{"formula": "B6N5P", "sg": "Cm", "case": "+2% biaxial (010) strain at constant perpendicular cell length", "xc": "r²SCAN", "remark": "doubtful", "hole mass (harmonic mean over directions) [m_e]": 0.317}
{"formula": "cubic BaMoO3", "xc": "PBEsol", "remark": "without LO-TO splitting", "highest zone-center phonon [cm⁻¹]": 561}
{"formula": "Nb6PtPd", "sg": "P4/mmm", "case": "+0.5% biaxial strain in the (110) plane", "xc": "PBE", "strain normal to the (110) plane [%]": -0.518}
{"formula": "PbSnSTe", "sg": "R3m", "case": "pressure: 2 GPa", "xc": "GW (G₀W₀@PBE)", "calculated band gap [eV]": 0.27}
{"formula": "Ge2Sb2Te5", "sg": "Cm", "case": "-1.2% uniaxial strain along [001]", "xc": "PBEsol", "lattice constant a [Å]": 13.24, "lattice constant b [Å]": 6.012, "lattice constant c [Å]": 9.323, "density [g/cm³]": 6.388, "mean distance to the nearest neighbour [Å]": 2.845, "shortest distance from Te to its first shell of neighbours [Å]": 2.742, "experiment": "unstrained Ge2Sb2Te5 (trigonal, P-3m1): density 6.35 g/cm³ (single crystal, X-ray density)"}
{"formula": "Ag3Cu2NiSn2", "sg": "Amm2", "case": "-0.75% biaxial strain in the (010) plane", "xc": "RPBE", "density of states within about 0.2 eV of the Fermi level [states/eV per atom]": 0.408}
{"formula": "ordered AlP0.75As0.25", "sg": "Amm2", "case": "ε_[010] = +2.4%, uniaxial", "xc": "rSCAN", "remark": "doubtful", "electron effective mass [electron masses]": 0.33}
{"formula": "CrNbS2Se2", "sg": "P3m1", "case": "constrained to the CrVS2Se2 lattice", "xc": "rev-vdW-DF2", "remark": "doubtful", "mean distance to the nearest neighbour [Å]": 2.413, "mean distance from the Nb site to its 6 nearest neighbours [Å]": 2.501}
{"formula": "TaVO5", "sg": "P21/m", "case": "+2.4% biaxial strain in the (001) plane", "xc": "r²SCAN", "calculated smallest direct gap [eV]": 2.052}
{"formula": "ordered Sn0.25Si0.25Ge0.5", "sg": "I-42d", "case": "(001)-plane biaxial strain: -3%", "xc": "PBEsol", "energy relative to the unstrained cell [meV/atom]": 17.30, "mean in-plane stress, positive in tension [GPa]": -3.839}
{"formula": "ordered Si0.5Ge0.5", "sg": "R-3m", "case": "+3% biaxial (10-10) strain at constant perpendicular cell length", "xc": "GFN1-xTB (tight binding)", "energy relative to the unstrained cell [meV/atom]": 21.34, "mean in-plane stress, positive in tension [GPa]": 4.484}
{"formula": "CoRhAl2", "sg": "Imm2", "xc": "MACE-MPA-0 (machine-learned potential)", "shear modulus (Hill average) [GPa]": 105.8, "Young's modulus (Hill average) [GPa]": 269.0, "Poisson's ratio (Hill average)": 0.271, "longitudinal speed of sound in a polycrystal [km/s]": 6.898, "transverse speed of sound in a polycrystal [km/s]": 3.864, "elastic Debye temperature [K]": 549.6}
{"formula": "rock-salt ZrN", "sg": "Fm-3m", "case": "(001)-plane biaxial strain: -3%", "xc": "RPBE", "remark": "without LO-TO splitting", "highest zone-center phonon [cm⁻¹]": 547}
{"formula": "zinc-blende ZnSe", "case": "+3% biaxial (001) strain at constant perpendicular cell length", "xc": "Stillinger-Weber (force field)", "remark": "without LO-TO splitting", "highest zone-center phonon [cm⁻¹]": 322, "experiment": "unstrained ZnSe (zinc blende, F-43m): highest zone-centre phonon 205 cm⁻¹ (powder, 300 K, Raman scattering)"}
{"formula": "Sn5MgO6", "sg": "P4mm", "case": "+2.25% biaxial (001) strain at constant perpendicular cell length", "xc": "rev-vdW-DF2", "electron effective mass [electron masses]": 0.42}
{"formula": "beta-Ga2O3", "sg": "C2/m", "case": "+2.4% biaxial (001) strain at constant perpendicular cell length", "xc": "HSE06@PBE", "calculated band gap [eV]": 3.55, "experiment": "unstrained Ga2O3 (C2/m): band gap 4.9 eV (bulk)"}